Simulation summary

Mg5Mn12Ga12 (No. 217) by GGA-PBE => E_f 0.0 eV per atom
ordered Cd0.5Zn0.5S (No. 46), -3% (100) biaxial strain by HSE06@PBE => calculated minimum vertical band gap 2.416 eV
ordered Mg0.25Zn0.75O (No. 156), +3% axial strain in the [0001] direction by GGA-PBEsol => calculated band-gap energy 1.0 eV; vs experimental value: Mg0.25Zn0.75O (alloy, P63mc): band gap = 3.83 eV (film, optical absorption)
ordered TlCl0.5I0.5 (No. 38) by HSE06@PBE => calculated band-gap energy 2.2 eV
Sn4S7Se (R3m) by GGA-PBE => me* 0.43 m₀
TiNbGe2Si2 (F222), -2% uniaxial strain along [010] by GGA-PBEsol => density of states within about 0.2 eV of the Fermi energy 0.265 states/eV per atom, strain energy Es 6.047 meV atom⁻¹, uniaxial stress (tension positive) -6.538 GPa
Li2Al2SiGe3O12 (No. 1), -1.6% axial strain in the [100] direction by PBE+D3(BJ) => calculated band-gap energy 3.7 eV
MgCdZn4O6 (No. 10), +0.8% (001) biaxial strain by GGA-PBE (remark: doubtful) => hole effective mass (harmonic mean over directions) 0.748 m₀
NbW3S8 (P-6m2) by DFT-LDA (remark: doubtful) => density of states within about 0.4 eV of the Fermi energy 0.185 states/eV per atom
TaNbGe (No. 156) by PET-OMAD-S (machine-learned potential) => min. optical phonon freq. at Γ (imag. as negative) 124.1 cm⁻¹
HfMoN2 (No. 187) by LDA (VWN) => density of states within about 0.2 eV of the Fermi energy 0.441 states/eV per atom, average band velocity magnitude at EF 4.769 10⁵ m/s
ZrSnCl8 (No. 3) by DFT-LDA (remark: doubtful) => hole effective mass (harmonic mean over directions) 1.428 m₀
MoB2 (No. 194) by GGA-PBEsol => E_f -0.4 eV per atom; vs experimental value: MoB2 (hexagonal, P6/mmm): formation enthalpy = -0.332 eV/atom (298 K)
ordered W0.5Mo0.5 (No. 67), +0.75% (001) biaxial strain by SevenNet-0 (machine-learned potential) => cell volume per atom 16 A^3/atom
cubic ZnS by r²SCAN (remark: doubtful: it includes the strain energy of another functional's geometry) => E − E(R3m) -1.63 meV atom⁻¹
2H-WSe2 (P63/mmc), -1% biaxial strain in the (0001) plane by rVV10 => cell volume per atom 21 A^3/atom; vs experimental value: unstrained WSe2 (P63/mmc): volume = 20.15 Å³/atom (diffraction)